{"compound": "Ta3Cu", "space_group": "Pm-3n", "system": "lattice parameters set to Ta3Au values", "method": "DFT (LDA)", "theoretical band gap [eV]": 0.00}
{"compound": "PtS2", "space_group": "P63mc", "system": "-0.8% isotropic strain within the (0001) plane", "method": "rev-vdW-DF2", "volume [Å³/atom]": 19.1, "measured": "unstrained PtS2 (P-3m1): volume = 18.26 Å³/atom (diffraction)"}
{"compound": "SnGe5S2Te4", "space_group": "Cm", "method": "PET-OMAD-S (machine-learned potential)", "remark": "without LO-TO splitting", "top optical phonon [cm-1]": 206}
{"compound": "Ti8CN", "space_group": "Fm-3m", "method": "DFT-r2SCAN", "lattice constant a [Å]": 8.380, "density [g/cm³]": 4.616, "mean distance to the nearest neighbour [Å]": 2.256}
{"compound": "Mn3V2O8", "space_group": "P-1", "system": "lattice parameters set to Zn3V2O8 values", "method": "DFT-HSE06", "theoretical band gap [eV]": 2.30}
{"compound": "β-PtO2", "method": "DFT (LDA)", "volume [Å³/atom]": 10.4}
{"compound": "Si4C3Ge", "space_group": "P-43m", "method": "PBEsol+SOC", "density of states within about 0.2 eV of the Fermi level [states/eV per atom]": 0.131}
{"compound": "NaLiTiF6", "space_group": "P312", "method": "PET-MAD-S 1.6 (machine-learned potential)", "bulk modulus [GPa]": 56}
{"compound": "ordered Sc0.5Al0.5N", "space_group": "R3m", "method": "GW (G0W0@PBE)", "theoretical band gap [eV]": 4.09}
{"compound": "TaNi5", "space_group": "Cmmm", "method": "DFT-r2SCAN", "energy of formation [eV/atom]": -0.20}
{"compound": "SrZn2PbTeSe3", "space_group": "Pm", "method": "DFT-PBEsol", "theoretical band gap [eV]": 1.06}
{"compound": "ordered Sc2In0.5Al0.5", "space_group": "P-6m2", "system": "under +4.5% shear between [0001] and [1-100]", "method": "DFT-HSE06", "theoretical band gap [eV]": 0.00}
{"compound": "Lu2N", "space_group": "R-3m", "method": "vdW-DF-cx", "density of states within about 0.2 eV of the Fermi level [states/eV per atom]": 0.767}
{"compound": "Al2PSb", "space_group": "R3m", "system": "-1.2% biaxial strain in the (0001) plane", "method": "PBEsol on HSE06 bands + spin-orbit coupling", "remark": "doubtful", "electron mobility at 300 K (normal to the strained plane) [cm²/(V s)]": 390.3, "hole mobility at 300 K (mean over directions) [cm²/(V s)]": 673.7, "hole mobility at 300 K (in the strained plane, on average) [cm²/(V s)]": 947.6, "hole mobility at 300 K (normal to the strained plane) [cm²/(V s)]": 125.9}
{"compound": "cubic GaN", "system": "-1.5% axial strain in the [111] direction", "method": "GFN1-xTB (tight binding)", "volume [Å³/atom]": 12.8, "measured": "unstrained GaN (P63mc): volume = 11.52 Å³/atom (diffraction)"}
{"compound": "CaInGeH", "space_group": "P3m1", "method": "DFT (LDA)", "lowest optical phonon at the zone centre (negative if imaginary) [cm⁻¹]": 129.6}
{"compound": "Sc2InYN4", "space_group": "P4mm", "method": "BEEF-vdW", "volume [Å³/atom]": 12.9}
{"compound": "MgTiPtPd", "space_group": "F-43m", "method": "WC", "energy of formation [eV/atom]": -0.75}
{"compound": "ScZr3Ga2", "space_group": "P-4m2", "method": "DFT-PBEsol", "density of states within about 0.2 eV of the Fermi level [states/eV per atom]": 0.859, "Drude plasma energy (mean over directions) [eV]": 3.265, "Drude plasma energy (in the basal plane) [eV]": 3.501, "Drude plasma energy (along c) [eV]": 2.734, "resistivity times mean free path, ρλ (mean over directions) [10⁻¹⁶ Ω m²]": 15.71, "resistivity times mean free path, ρλ (in the basal plane) [10⁻¹⁶ Ω m²]": 13.43}
{"compound": "LiThNSe", "space_group": "R-3m", "method": "DFT-HSE06", "energy of formation [eV/atom]": -1.83}
{"compound": "2H-VSe2", "method": "LDA (VWN)", "net moment [μB/atom]": 0.23}
{"compound": "Zr6GaSb", "space_group": "Pm-3", "system": "lattice parameters set to Ta6GaSb values", "method": "DFT (LDA)", "theoretical band gap [eV]": 0.00}
{"compound": "CoIrGe2", "space_group": "Pmn21", "system": "+2% axial strain in the [010] direction", "method": "DFT-PBEsol", "density of states within about 0.2 eV of the Fermi level [states/eV per atom]": 0.737, "energy relative to the unstrained cell [meV/atom]": 1.902, "uniaxial stress, positive in tension [GPa]": 2.221}
{"compound": "ordered LiBa0.5Ca0.5Sb", "space_group": "P-3m1", "method": "MS0", "volume [Å³/atom]": 28.1}